First-principles data

Formula & Space group & System & Method & Remark & Result & measured \\
\hline
NbS$_2$ & - & sheet & rSCAN & - & density of states within about 0.2 eV of the Fermi level 0.883 states/eV per atom & - \\
ZrFe$_6$Ge$_6$ & P6/mmm, No. 191 & (11-20) plane strained biaxially by +2.4% & SCAN & - & density of states within about 0.4 eV of the Fermi level 0.490 states/eV per atom; spin polarisation near the Fermi level -15.89 %; largest spin moment on one atom 2.582 μB & unstrained ZrFe6Ge6 (P6/mmm): ordered moment 1.96 μB (for Fe, 2 K, powder neutron diffraction) \\
WC & P6$_3$mc, No. 186 & - & RPBE & - & density of states within about 0.2 eV of the Fermi level 0.233 states/eV per atom & - \\
In$_2$GaAlN$_4$ & Aem2, No. 39 & - & GGA-PBE & - & energy relative to the I-4 order 8.337 meV/atom & - \\
InSc3Al2N6 & Cm & - & GGA-PBEsol & - & calculated smallest direct gap 1.858 eV & - \\
HfSSe & P3m1 & - & SevenNet-l3i5+D3(BJ) (machine-learned potential) & - & bulk modulus 44 GPa & - \\
In4PSb3 & P3m1 & +0.8% biaxial strain in the (0001) plane & GGA-PBEsol & - & volume 33 Å³ per atom & - \\
NbTi3O8 & P2/m & +1% biaxial strain in the (010) plane & r²SCAN & doubtful & density of states within about 0.4 eV of the Fermi level 0.302 states/eV per atom & - \\